compound, symmetry, case, experimental value, method, remark, result
HfTiRuNi, P4mm, -, -, GGA-PBEsol, -, lattice parameter a 3.103 Å; lattice parameter c 6.149 Å; ρ 10.83 g/cm3; mean nearest-neighbour (NN) spacing 2.644 Å
Ga4AsBi3, R3m, -, -, r²SCAN, -, lattice parameter a 4.375 Å; lattice parameter c 42.91 Å; ρ 6.870 g/cm3; mean nearest-neighbour (NN) spacing 2.635 Å
Pd7Al, I4/mmm, "(001) biaxial strain, ε = +0.8%", -, r²SCAN, -, lattice parameter a 3.919 Å; lattice parameter c 15.41 Å; ρ 10.83 g/cm3; mean nearest-neighbour (NN) spacing 2.719 Å; shortest Pd–neighbor distance in the first coordination shell 2.701 Å; longest Pd bond length in the first coordination shell 2.807 Å
ordered Ta0.2Nb0.8Mo, P4/mmm, -, -, r²SCAN, -, lattice parameter a 3.219 Å; lattice parameter c 16.11 Å; ρ 10.27 g/cm3; mean nearest-neighbour (NN) spacing 2.787 Å
PtCo2PdNi4, Pmmm, [100] axis strained uniaxially by -1%, -, GGA-PBEsol, -, lattice parameter a 3.551 Å; b-axis lattice constant 3.624 Å; lattice parameter c 7.203 Å; ρ 11.72 g/cm3; mean nearest-neighbour (NN) spacing 2.527 Å; shortest Ni–neighbor distance in the first coordination shell 2.524 Å
TiNi2Pt, P4/mmm, +3% biaxial strain in the (001) plane, -, r²SCAN, -, lattice parameter a 3.822 Å; lattice parameter c 3.576 Å; ρ 11.46 g/cm3; mean nearest-neighbour (NN) spacing 2.617 Å; shortest Ti–neighbor distance in the first coordination shell 2.617 Å; longest Ti bond length in the first coordination shell 2.702 Å
In2AlPAs2, Pm, [001] axis strained uniaxially by +2%, -, r²SCAN, -, lattice parameter a 7.180 Å; b-axis lattice constant 4.148 Å; lattice parameter c 10.43 Å; ρ 4.676 g/cm3; mean nearest-neighbour (NN) spacing 2.514 Å; shortest Al–neighbor distance in the first coordination shell 2.386 Å
zirconium trisulphide, P2_1/m, [001] axis strained uniaxially by -1.5%, "ZrS3 (P21/m): a = 5.124, b = 3.624, c = 8.98 Å (diffraction, on the paper's own axes); unstrained ZrS3 (P21/m): density 3.82 g/cm³", HSE06+D3, -, lattice parameter a 5.128 Å; b-axis lattice constant 3.624 Å; lattice parameter c 9.025 Å; ρ 3.735 g/cm3; mean nearest-neighbour (NN) spacing 2.320 Å; shortest Zr–neighbor distance in the first coordination shell 2.593 Å
Ge3Sc2Se3Te3, R3m, -, -, r²SCAN+rVV10, -, lattice parameter a 3.935 Å; lattice parameter c 65.74 Å; ρ 5.240 g/cm3; mean nearest-neighbour (NN) spacing 2.713 Å; shortest Te–neighbor distance in the first coordination shell 2.724 Å; longest Te bond length in the first coordination shell 2.744 Å
RbPrMnS4, P2_1/c, -, -, GGA-PBE, -, lattice parameter a 6.792 Å; b-axis lattice constant 6.447 Å; lattice parameter c 18.25 Å; lattice parameter β (conventional cell) 107.0 °
MnFe11Pt4Pd2Ni2, I4mm, -, -, GGA-PBEsol, -, lattice parameter a 3.777 Å; lattice parameter c 34.77 Å; ρ 11.92 g/cm3; mean nearest-neighbour (NN) spacing 2.522 Å
NiWO4, P2/c, -, "a = 4.6, b = 5.666, c = 4.912 Å (powder X-ray diffraction, on the paper's own axes)", r²SCAN, not the ground state, lattice parameter a 4.583 Å; b-axis lattice constant 5.661 Å; lattice parameter c 4.903 Å; ρ 8.003 g/cm3; mean nearest-neighbour (NN) spacing 1.874 Å; lattice parameter β (conventional cell) 90.16 °
Cu2CdSiS2Se2, C2, -, -, HSE, -, lattice parameter a 11.99 Å; b-axis lattice constant 5.605 Å; lattice parameter c 5.614 Å; ρ 4.838 g/cm3; mean nearest-neighbour (NN) spacing 2.278 Å; lattice parameter β (conventional cell) 117.0 °
KYIn2Cl6, R3, R3 order with 60% unlike pairs, -, r²SCAN, -, lattice parameter a 7.747 Å; lattice parameter c 19.18 Å; ρ 2.849 g/cm3; mean nearest-neighbour (NN) spacing 2.787 Å
MoPt2Se5Te, Cm, -, -, r²SCAN+rVV10, -, lattice parameter a 6.165 Å; b-axis lattice constant 11.13 Å; lattice parameter c 6.422 Å; ρ 8.023 g/cm3; mean nearest-neighbour (NN) spacing 2.482 Å; lattice parameter β (conventional cell) 108.7 °
Mo3Te4, R-3, -, "a = 10.2, c = 11.65 Å", r²SCAN, -, lattice parameter a 10.38 Å; lattice parameter c 11.90 Å; ρ 7.160 g/cm3; mean nearest-neighbour (NN) spacing 2.714 Å; shortest Te–neighbor distance in the first coordination shell 2.741 Å; longest Te bond length in the first coordination shell 2.894 Å
Ti4NiRh, P4/mmm, -3% biaxial strain in the (001) plane, -, r²SCAN, -, lattice parameter a 2.938 Å; lattice parameter c 10.12 Å; ρ 6.712 g/cm3; mean nearest-neighbour (NN) spacing 2.627 Å; shortest Rh–neighbor distance in the first coordination shell 2.656 Å; longest Rh bond length in the first coordination shell 2.656 Å
CrRuFe2, P4/mmm, [110] axis strained uniaxially by +2.4%, -, GGA-PBEsol, doubtful, lattice parameter a 3.590 Å; lattice parameter c 3.579 Å; ρ 9.536 g/cm3; mean nearest-neighbour (NN) spacing 2.507 Å; shortest Fe–neighbor distance in the first coordination shell 2.507 Å; longest Fe bond length in the first coordination shell 2.569 Å
NaGaTe2, P-4m2, "(001) biaxial strain, ε = -1%", -, HSE, -, lattice parameter a 4.246 Å; lattice parameter c 7.521 Å; ρ 4.261 g/cm3; mean nearest-neighbour (NN) spacing 2.742 Å; shortest Te–neighbor distance in the first coordination shell 2.639 Å; longest Te bond length in the first coordination shell 2.639 Å
PbGe2SSe2, Imm2, at 6 GPa, -, r²SCAN, -, lattice parameter a 3.890 Å; b-axis lattice constant 5.614 Å; lattice parameter c 12.13 Å; ρ 6.799 g/cm3; mean nearest-neighbour (NN) spacing 2.663 Å; shortest S–neighbor distance in the first coordination shell 2.721 Å
Hf2MnNi3, R-3m, FM configuration, -, GGA-PBEsol, -, lattice parameter a 4.867 Å; lattice parameter c 11.88 Å; ρ 12.02 g/cm3; mean nearest-neighbour (NN) spacing 2.560 Å
CsFeSb, P4/nmm, -, -, GGA-PBEsol, -, lattice parameter a 4.168 Å; lattice parameter c 12.60 Å; ρ 4.710 g/cm3; mean nearest-neighbour (NN) spacing 2.919 Å; shortest Cs–neighbor distance in the first coordination shell 3.665 Å; longest Cs bond length in the first coordination shell 3.665 Å
MnFe3B4, Pmm2, -, -, r²SCAN, -, lattice parameter a 2.927 Å; b-axis lattice constant 2.934 Å; lattice parameter c 7.628 Å; ρ 6.734 g/cm3; mean nearest-neighbour (NN) spacing 1.969 Å
ordered RbTe0.5Se0.5S2, P1, [001] axis strained uniaxially by +2.4%, -, HSE, -, lattice parameter a 6.269 Å; b-axis lattice constant 6.249 Å; lattice parameter c 7.533 Å; ρ 3.201 g/cm3; mean nearest-neighbour (NN) spacing 2.463 Å; shortest Te–neighbor distance in the first coordination shell 2.607 Å
SnSi7C2, Cm, -, -, r²SCAN, -, lattice parameter a 11.98 Å; b-axis lattice constant 3.624 Å; lattice parameter c 8.902 Å; ρ 3.321 g/cm3; mean nearest-neighbour (NN) spacing 2.118 Å; lattice parameter β (conventional cell) 118.6 °
CsSbN2, Fd-3m, at 2 GPa, -, HSE, -, lattice parameter a 8.811 Å; ρ 5.490 g/cm3; mean nearest-neighbour (NN) spacing 2.344 Å; shortest N–neighbor distance in the first coordination shell 1.908 Å; longest N bond length in the first coordination shell 1.908 Å; relative volume variation -1.893 %
La5ZnPb3, P6_3/mcm, "(0001) biaxial strain, ε = +1.6%", -, r²SCAN, -, lattice parameter a 9.980 Å; lattice parameter c 6.882 Å; ρ 7.729 g/cm3; mean nearest-neighbour (NN) spacing 3.288 Å; shortest Pb–neighbor distance in the first coordination shell 3.342 Å; longest Pb bond length in the first coordination shell 3.608 Å
lead metastannate, R-3, at 10 GPa, PbSnO3 (phase not stated) at ambient pressure: density 8.1 g/cm³, HSE, -, lattice parameter a 5.396 Å; lattice parameter c 17.27 Å; ρ 8.555 g/cm3; mean nearest-neighbour (NN) spacing 2.081 Å; average of the 6 shortest interatomic distances from the Pb site 2.612 Å
MgZn6Se5Te2, R3m, +1.6% biaxial strain in the (0001) plane, -, r²SCAN, -, lattice parameter a 4.187 Å; lattice parameter c 70.39 Å; ρ 4.973 g/cm3; mean nearest-neighbour (NN) spacing 2.505 Å; shortest Te–neighbor distance in the first coordination shell 2.600 Å; longest Te bond length in the first coordination shell 2.694 Å
BaLaNiSbO6, Cm, at 2 GPa, -, HSE, -, lattice parameter a 9.786 Å; b-axis lattice constant 5.658 Å; lattice parameter c 5.697 Å; ρ 7.145 g/cm3; mean nearest-neighbour (NN) spacing 2.092 Å; shortest Sb–neighbor distance in the first coordination shell 1.963 Å
Hf3Nb3Pt2, Pmm2, [010] axis strained uniaxially by -3%, -, r²SCAN, -, lattice parameter a 5.250 Å; b-axis lattice constant 5.171 Å; lattice parameter c 5.293 Å; ρ 13.92 g/cm3; mean nearest-neighbour (NN) spacing 2.679 Å; shortest Nb–neighbor distance in the first coordination shell 2.618 Å
Ba2Cu2AsSbF2, P4mm, "(001) biaxial strain, ε = +1.2%", -, r²SCAN, -, lattice parameter a 4.378 Å; lattice parameter c 9.105 Å; ρ 6.055 g/cm3; mean nearest-neighbour (NN) spacing 2.574 Å; shortest F–neighbor distance in the first coordination shell 2.641 Å; longest F bond length in the first coordination shell 2.664 Å